- MgHg₅Se₄Te₂ (P3m1, no. 156): PET-OMat-S (machine-learned potential) elastic constant C44 10.80 GPa, Poisson's ratio (Hill average) 0.348, longitudinal speed of sound in a polycrystal 2.844 km/s, transverse speed of sound in a polycrystal 1.373 km/s, elastic Debye temperature 144.4 K
- NbCo₂Cu (Fm3̄m, no. 225), +1.5% biaxial strain in the (001) plane: DFT (LDA) volume 12 Å³/atom
- Hf₂PdPt₅ (I4/mmm, no. 139): DFT (PBEsol) density of states within about 0.4 eV of the Fermi level 0.151 states/eV per atom, shear modulus (Hill average) 120.8 GPa, Young's modulus (Hill average) 312.1 GPa, highest zone-centre vibration of the computed cell 204.8 cm⁻¹, energy of mixing from HfPd3 and HfPt3 in the Pm-3m structure -13.48 meV/atom, Poisson's ratio (Hill average) 0.292
- MgZnAl (Imma, no. 74): PET-OMAD-S (machine-learned potential) lowest optical phonon at the zone centre (negative if imaginary) 72.15 cm⁻¹
- La₂Cu₂SbP (P6̄m2, no. 187): DFT (PBEsol) computed band gap 0.0 eV
- tetragonal ZnP₂, +2% biaxial strain in the (001) plane: DFT (r2SCAN) lattice constant a 5.160 Å, lattice constant c 18.17 Å, density 3.496 g/cm³, mean distance to the nearest neighbour 2.242 Å, shortest distance from P to its first shell of neighbours 2.183 Å, longest distance from P to its first shell of neighbours 2.425 Å; vs measured: unstrained ZnP2 (P43212): a = 5.059, c = 18.506 Å; unstrained ZnP2 (tetragonal, P41212): density = 3.51 g/cm³
- BaAl₂S₄ (Ama2, no. 40): TASK mean electron effective mass 0.69 m_e
- Mg₃Te₂S (Cc, no. 9), +1.5% biaxial strain in the (001) plane, other dimensions held: M05-2X computed smallest direct gap 5.008 eV
- Zr₄GeSn₃ (P4̄3m, no. 215): DFT (PBEsol) formation energy 0.6 eV/atom
- Mg2OS (Cm): DFT (r2SCAN) mean distance from the Mg site to its first shell of neighbours 2.101 Å
- La₃CaMg₂ (P4/mmm, no. 123): DFT (PBEsol) formation energy 0.0 eV/atom
- NbHfS4 (P-6m2): DFT (LDA) (remark: without LO-TO splitting) highest zone-center phonon frequency 391 cm-1